{"formula": "CdSiP2", "sg": "I-42d", "xc": "r2SCAN, of the electrons alone, at long wavelengths", "Δn": 0.050, "refr. index": 3.098, "experimental value": "size of the birefringence 0.05 (chalcopyrite, at 1000 nm), refractive index 3.414 (at 632.8 nm, in the basal plane, 300 K)"}
{"formula": "Ba4H4ICl3", "sg": "No. 99", "xc": "r2SCAN, of the electrons alone, at long wavelengths", "Δn": 0.025, "refr. index": 1.892}
{"formula": "AlBiO3", "sg": "No. 63", "xc": "HSE06, of the electrons alone, at long wavelengths", "Δn": 0.304, "refr. index": 2.280}
{"formula": "Pb2PoTe", "sg": "No. 166", "xc": "r2SCAN, of the electrons alone, at long wavelengths", "Δn": 0.025, "refr. index": 5.322}
{"formula": "Be2K2TeS4", "sg": "No. 12", "xc": "r2SCAN, of the electrons alone, at long wavelengths", "Δn": 0.818, "refr. index": 2.286}
{"formula": "TiNa2TeO6", "sg": "No. 146", "xc": "HSE06, of the electrons alone, at long wavelengths", "Δn": 0.304, "refr. index": 1.823}
{"formula": "SrB2O4", "sg": "Pbcn", "xc": "r2SCAN, of the electrons alone, at long wavelengths", "Δn": 0.135, "refr. index": 1.634, "experimental value": "refractive index 1.65 (powder, at 589 nm, middle principal value, grain immersion)"}
{"formula": "NiBaO2", "sg": "No. 63", "xc": "r2SCAN, of the electrons alone, at long wavelengths", "Δn": 0.538, "refr. index": 2.294}
{"formula": "ordered Ba0.5Sr0.5Br2", "sg": "No. 26", "xc": "r2SCAN, of the electrons alone", "Δn": 0.007, "refr. index": 1.864}
{"formula": "Hg2SO4", "sg": "No. 5", "xc": "HSE06, of the electrons alone, at long wavelengths", "Δn": 0.421, "refr. index": 1.823, "experimental value": "Hg2SO4 (P2/c): refractive index 2.21 (at 589 nm, greatest principal value)"}
{"formula": "Tl3SbS4", "sg": "No. 217", "xc": "r2SCAN, of the electrons alone, at long wavelengths", "Δn": 0.000, "refr. index": 2.614}
{"formula": "BaB2P4", "sg": "No. 5", "xc": "r2SCAN, of the electrons alone, at long wavelengths", "Δn": 0.314, "refr. index": 2.770}
{"formula": "AuLiTe", "sg": "No. 63", "xc": "HSE06, of the electrons alone, at long wavelengths", "Δn": 0.758, "refr. index": 2.460}
{"formula": "LiF", "sg": "No. 109", "xc": "r2SCAN, of the electrons alone, at long wavelengths", "Δn": 0.007, "refr. index": 1.299, "experimental value": "LiF (Fm-3m): refractive index 1.39 (at 580 nm)"}
{"formula": "Hf3O4F4", "sg": "Cmmm", "xc": "HSE06, of the electrons alone, at long wavelengths", "Δn": 0.229, "refr. index": 1.753}
{"formula": "Na2MgGeS4", "sg": "Pc", "xc": "r2SCAN, of the electrons alone, at long wavelengths", "Δn": 0.069, "refr. index": 2.061}
{"formula": "TaRbOCl4", "sg": "No. 13", "xc": "r2SCAN, of the electrons alone, at long wavelengths", "Δn": 0.058, "refr. index": 1.837}
{"formula": "β-Zn2SeO3Cl2", "xc": "r2SCAN, of the electrons alone, at long wavelengths", "Δn": 0.078, "refr. index": 1.755, "experimental value": "Zn2SeO3Cl2 (sophiite, Pccn): refractive index 1.726 (at 589 nm, middle principal value)"}
{"formula": "NbOCl2", "sg": "No. 5", "xc": "r2SCAN, of the electrons alone", "Δn": 0.583, "refr. index": 2.203}
{"formula": "AgBTe2", "sg": "I-42d", "xc": "r2SCAN, of the electrons alone, at long wavelengths", "Δn": 0.107, "refr. index": 3.210}
{"formula": "CsIO2F2", "sg": "No. 29", "xc": "r2SCAN, of the electrons alone, at long wavelengths", "Δn": 0.045, "refr. index": 1.650}
{"formula": "Mg2Si", "sg": "No. 225", "xc": "r2SCAN, of the electrons alone, at long wavelengths", "Δn": 0.000, "refr. index": 3.570, "experimental value": "refractive index 4 (at 550 nm, approximate value)"}
{"formula": "CuNaTe", "sg": "No. 194", "xc": "r2SCAN, of the electrons alone, at long wavelengths", "Δn": 0.693, "refr. index": 2.766}
{"formula": "VO4Cl", "sg": "No. 4", "xc": "r2SCAN, of the electrons alone, at long wavelengths", "Δn": 0.736, "refr. index": 2.113}